Compound  Space group  Case  Theory  Remark  Result  experiment
trigonal Ga5InN6  P3m1  -  r2SCAN  -  calculated density 6.258 g/cc; mean nearest-neighbor separation 1.957 Å; unit-cell parameter a 3.241 Å; lattice constant c 15.97 Å; mean bond length between the N site and its 4 nearest neighbours 1.990 Å  -
NaCl-type CaSe  -  -  r2SCAN+D3(BJ)  -  cell volume per atom 25.7 Å3/atom  -
trigonal Mg3STe2  P3m1  -  PET-OMAD-S+D3(BJ) (machine-learned potential)  -  Voigt–Reuss–Hill shear modulus 11.75 GPa; E_VRH 32.30 GPa; elastic stiffness coefficient c11 62.93 GPa; elastic stiffness coefficient c12 34.95 GPa; elastic stiffness coefficient c13 30.72 GPa; elastic stiffness coefficient c33 68.99 GPa  -
Sr2TiN2Br2  I4/mmm  +0.8% uniaxial strain along [001]  PBEsol  -  unit-cell parameter a 4.106 Å; lattice constant c 16.35 Å; calculated density 4.952 g/cc; mean nearest-neighbor separation 2.431 Å; minimum first-shell distance around N 2.053 Å; longest center-to-vertex distance in the N coordination polyhedron 2.053 Å  -
Li12Mn4SO11  Amm2  +3% biaxial strain in the (010) plane, other dimensions held  PBEsol  not the ground state  maximum spin magnetic moment on a single atom 2.926 Bohr magnetons; ΔE vs. the undeformed cell 9.517 meV atom⁻¹; mean in-plane normal stress in the tension-positive convention 4.573 GPa  -
K3NaCr2O8  P-3m1  +2% uniaxial strain along [0001]  PBEsol  -  unit-cell parameter a 5.801 Å; lattice constant c 7.634 Å; calculated density 2.779 g/cc; mean nearest-neighbor separation 1.925 Å; minimum first-shell distance around K 2.616 Å; longest center-to-vertex distance in the K coordination polyhedron 2.919 Å  unstrained K3NaCr2O8 (hexagonal, P-3m1): density = 2.767 g/cm³; unstrained K3NaCr2O8 (P-3m1): a = 5.857, c = 7.521 Å (X-ray diffraction)
CaFe2ZrO6  R3  -  CHGNet 0.3.0 (machine-learned potential)  doubtful: it relaxed to a cell whose proportions differ from the given one's by over 8%  cell volume per atom 12.1 Å3/atom  -
tetragonal RuNi  P4/mmm  +3% uniaxial strain along [100]  PET-OMat-S (machine-learned potential)  -  ΔE vs. the undeformed cell 6.631 meV atom⁻¹; tension-positive uniaxial stress 5.477 GPa  -
trigonal VPtSSe3  P3m1  +1.6% biaxial strain in the (0001) plane  revTPSS  -  magnetic moment 0.20 μB/atom  -
orthorhombic PtAgCuAl  Pmmm  at 3 GPa  PBEsol  -  longest center-to-vertex distance in the Cu coordination polyhedron 2.797 Å; ΔV/V -1.702 %  -
orthorhombic Ba2ZrTiO6  Pmm2  -0.5% biaxial strain in the (010) plane  PBE  -  electron effective mass m* 0.75 m_0  -
monoclinic CuGaW2O8  P2  -3.6% uniaxial strain along [001]  r2SCAN  -  unit-cell parameter a 4.667 Å; b-axis lattice constant 5.729 Å; lattice constant c 4.748 Å; calculated density 8.227 g/cc; mean nearest-neighbor separation 1.868 Å; minimum first-shell distance around Cu 2.038 Å  -